Calculations on VWPt6 (No. 187) with r²SCAN yield a volume of 15 Å^3/atom.
Calculations on Ru$_5$Ni (#187) (ε_[1$\bar{1}$00] = +2.4%, uniaxial) with r²SCAN yield a mean transverse strain ε$_{trans}$ of -0.580 %.
Calculations on WSSe (#160) (+1.5% biaxial (0001) strain at constant perpendicular cell length) with r2SCAN+D3(BJ) yield an energy relative to the unstrained structure of 7.124 meV/atom and a direction-averaged in-plane stress σ$_{ip}$ (positive for tension) of 3.969 GPa.
As measured, InAs (P63mc) has a highest zone-centre phonon of 217.2 cm⁻¹ (nanostructure, 78 K, Raman scattering). With PET-MAD-S 1.6 (machine-learned potential), we obtain for wurtzite indium monoarsenide (#186) (ε_[11$\bar{2}$0] = +2%, uniaxial) (remark: without LO-TO splitting) a highest optical phonon frequency at Γ of 207 cm^-1.
With WC, we obtain for VIr$_3$ (#194) (remark: doubtful: it includes the strain energy of another functional's geometry) a formation energy per atom of -0.5 eV per atom.
With PET-OMAD-S (machine-learned potential), we obtain for Sr$_2$IrH$_5$ (#107) (+3.6% [001] uniaxial strain, lateral dimensions fixed) a lowest optical-branch frequency at the BZ center (negative for an imaginary mode) of 112.0 cm^-1.
Calculations on NaLiGa$_2$S$_4$ (#82) with PET-OMAD-S (machine-learned potential) yield an elastic modulus C$_{44}$ of 22.88 GPa, a ν (Hill average) of 0.333, a speed of sound (longitudinal, polycrystalline) of 4.549 km/s, a polycrystalline transverse sound velocity of 2.278 km/s and a Debye temperature Θ$_D$ from the average sound velocity of 273.9 K.
With PBEsol, we obtain for BaSrCa$_3$O$_5$ (#8) a shear modulus (VRH average) of 57.98 GPa, a Hill-averaged Young's modulus of 144.9 GPa, a maximum zone-centre vibrational frequency of the computational cell of 460.0 cm^-1, a mixing energy relative to BaSr$_4$O$_5$ and BaCa$_4$O$_5$ in the C2/m structure of 10.68 meV/atom, a ν (Hill average) of 0.249 and a speed of sound (longitudinal, polycrystalline) of 6.197 km/s.
With PBEsol, we obtain for Sc$_5$In (#189) a lowest optical-branch frequency at the BZ center (negative for an imaginary mode) of 101.2 cm^-1, a phonon resistivity ρ$_{ph}$ perpendicular to c at T = 300 K of 177.1 uOhm cm, a ρ$_c$ (phonon-limited, 300 K) of 82.35 uOhm cm, a λ$_{ep}$ of 0.535 and a 300 K electron mean free path of 1.672 nm.
Calculations on Co$_3$PdMn$_4$ (#229) with PBEsol yield a net magnetization of 2.1 μB per atom.
Calculations on PtNO$_2$F$_6$ (#65) with r2SCAN+D3(BJ) yield a lowest optical-branch frequency at the BZ center (negative for an imaginary mode) of -318.7 cm^-1.
When PbO2 (P42/mnm) at ambient pressure is measured, the highest zone-centre phonon is 653 cm⁻¹ (Raman). Calculations on plumbic oxide (#12) (under 12 GPa pressure) with r²SCAN (remark: without LO-TO splitting) yield a highest optical phonon frequency at Γ of 592 cm^-1.
In the lab, unstrained CuNbO3 (C2/m) shows a band gap of 2.0 eV. Calculations on CuNbO$_3$ (#12) (+3% biaxial (100) strain at constant perpendicular cell length) with DD-RSH-CAM yield a calculated band-gap energy of 3.1 eV.
Calculations on Li$_2$InAlSe$_2$S$_2$ (#5) with HSE06 yield an average distance between Se and its 4 nearest neighbours of 2.512 Å and an average distance between S and its 4 nearest neighbours of 2.402 Å.
Calculations on Fe6AlGaSi4 (I4/mmm, No. 139) (uniaxial strain ∥ [001]: -1.5%) with HSEsol yield a DOS within ~0.4 eV of E$_F$ of 0.184 states/eV per atom, an energy relative to the unstrained structure of 3.237 meV/atom and a uniaxial stress (tension positive) of -6.889 GPa.
With r²SCAN, we obtain for AlInN$_2$ (#31) a volume of 13 Å^3/atom.
With r²SCAN, we obtain for CuPtF$_6$ (#148) (ε_[0001] = +2%, uniaxial) a unit-cell parameter a of 4.894 Å, a unit cell dimension c of 14.03 Å, a density of 6.380 g cm⁻³, a ⟨d$_{NN}$⟩ of 1.958 Å, a min. Pt–1NN distance of 1.953 Å and a d$_{max}$ from Pt to its first coordination shell of 1.953 Å.
Calculations on SrYInSnO6 (R3) with r²SCAN (remark: without LO-TO splitting) yield a highest optical phonon frequency at Γ of 640 cm^-1.
Calculations on NbV$_2$Al (#139) with HSE06 yield a calculated band-gap energy of 0.0 eV.
With r²SCAN, we obtain for InAl$_2$P$_2$As (#44) an average electron effective mass of 0.33 m_0.
With r2SCAN+rVV10, we obtain for LaPtCu2 (R3m) a DOS within ~0.2 eV of E$_F$ of 0.413 states/eV per atom and a ⟨v$_F$⟩ of 4.715 10⁵ m/s.
Calculations on Mg$_2$SnSiP$_4$ (#82) with r²SCAN yield an orientationally averaged effective hole mass (harmonic average) of 0.446 m_0.
Calculations on LaNi2As2 (Fmmm) with HSE06 yield a volume of 17 Å^3/atom.
Calculations on TiB$_3$ (#12) with PET-OMat-S (machine-learned potential) yield a formation energy per atom of -0.5 eV per atom.
Calculations on ScGaAlN$_3$ (#44) (ε_[010] = +0.75%, uniaxial) with SCAN+rVV10 yield a calculated smallest valence-to-conduction band gap at the same k-point of 2.508 eV.
Calculations on C$_4$F$_{12}$P$_2$ (#2) (under 0.5 GPa pressure) with LDA yield a calculated band-gap energy of 3.9 eV.
Calculations on BaVF$_6$ (#166) with HSE06 yield a maximum local spin moment of 0.837 μB.
Calculations on indium gallium zinc oxide (#160) (under 5 GPa pressure) with r²SCAN yield a ΔV/V$_0$ of -2.578 %.
Calculations on CaSc$_2$HfO$_6$ (#148) with HSE06 yield a calculated smallest valence-to-conduction band gap at the same k-point of 6.316 eV.
Calculations on Ge$_2$S$_3$Se (#6) ((100) plane strained biaxially by -1%) with r2SCAN+rVV10 yield a calculated band-gap energy of 0.4 eV.
Calculations on Y$_2$Sc$_2$CAs$_2$ (#139) with PBEsol yield a compression modulus of 98 GPa.
Calculations on NbMo$_4$Pt$_2$Al (#115) with MACE-MPA-0 (machine-learned potential) yield a volume of 16 Å^3/atom.